Rb3TlNa2Li2Te4 [Fmm2] | PET-OMat-S (machine-learned potential) (remark: without LO-TO splitting) | top zone-centre optical mode: 255 cm-1
Al2TaC2 [Immm], at 4.5 GPa | WC | density of states N(E) averaged over approximately E_F ± 0.2 eV: 0.408 states/eV per atom
Ti2TaW6 [C2/m] | MS2 (remark: doubtful: it includes the strain energy of another functional's geometry) | E_form: -0.1 eV per atom
Ba2Hg4Si3GeO14 [Pm] | PBEsol | volume: 15 Å3/atom
Ag2CdSiSe2Te2 [Pc] | HSE06 | energy per atom referenced to the Fmm2 atomic arrangement: -7.094 meV atom⁻¹
C26H12S8 [P-1] | TM (remark: doubtful) | hole effective mass (harmonic mean over directions): 1.258 m_0
CuCo2Al3 [I4/mmm], +4.5% shear strain between [100] and [001] | mBEEF | density of states N(E) averaged over approximately E_F ± 0.4 eV: 0.468 states/eV per atom
In3GaN4 [I-42m] | r2SCAN | compression modulus: 151 GPa
CBrN [Pmmn], +1.6% biaxial strain in the (010) plane | HSE06+BSE | ground-state direct-exciton binding energy: 2.578 eV | lowest bright exciton energy: 3.954 eV | refractive index at λ = 589 nm from the Bethe–Salpeter equation: 1.753
AgAlTe2 [Pna21] | r2SCAN | volume: 31 Å3/atom; vs lab value: AgAlTe2 (I-42d): volume = 29.31 Å³/atom (diffraction)
Al3B2As5 [I-4m2] | PBEsol | electron effective mass: 0.35 m_0
LiLuO2 [I41/amd] | HSE06 | theoretical lowest direct bandgap: 5.927 eV
NbMoSn2S8 [C2/m] | r2SCAN | ⟨d_NN⟩ (Nb site, 6-fold coordination): 2.479 Å
IrCo8 [I4/mmm], at 12 GPa | r2SCAN | net magnetic moment μ: 1.7 μB/atom
WNI, sheet | PBEsol+U | density of states N(E) averaged over approximately E_F ± 0.2 eV: 0.519 states/eV per atom
InAl3S4 [P63mc] | MACE-MPA-0+D3(BJ) (machine-learned potential) | wavenumber of the lowest-lying optical phonon at the Brillouin zone centre (negative if imaginary): 14.39 cm-1
CuAgF2 [Pmma] | MS2 | density of states N(E) averaged over approximately E_F ± 0.2 eV: 0.884 states/eV per atom
AuPAs [P213] | PBEsol | E_form: 0.0 eV per atom
Ru3Pt2Ni [C2/m] | r2SCAN | length of lattice vector a: 11.62 Å | lattice parameter b: 2.700 Å | lattice parameter c: 5.360 Å | density: 15.23 g/cm^3 | ⟨d_NN⟩: 2.615 Å | β angle of the conventional unit cell: 102.8 degrees
In4SnSb2Se [Ama2] | HSE06 (remark: doubtful: it includes the strain energy of another functional's geometry) | energy per atom referenced to the I-42m atomic arrangement: 17.23 meV atom⁻¹
yttrium sesquioxide (Y2O3) [Pbcn] | HSE06@PBE | theoretical band-gap energy: 6.2 eV; vs lab value: Y2O3 (Ia-3): band gap = 5.6 eV (approximate value)
xenotime erbium(III) phosphate | MACE-MPA-0 (machine-learned potential) | volume: 12 Å3/atom; vs lab value: volume = 11.73 Å³/atom (diffraction)
RuCo4Al5 [P4/mmm] | PBEsol (remark: without LO-TO splitting) | top zone-centre optical mode: 420 cm-1
chromium heminitride (Cr2N) [I41/amd] | LDA (remark: doubtful: it includes the strain energy of another functional's geometry) | total energy with respect to the P-31m structure: 82.71 meV atom⁻¹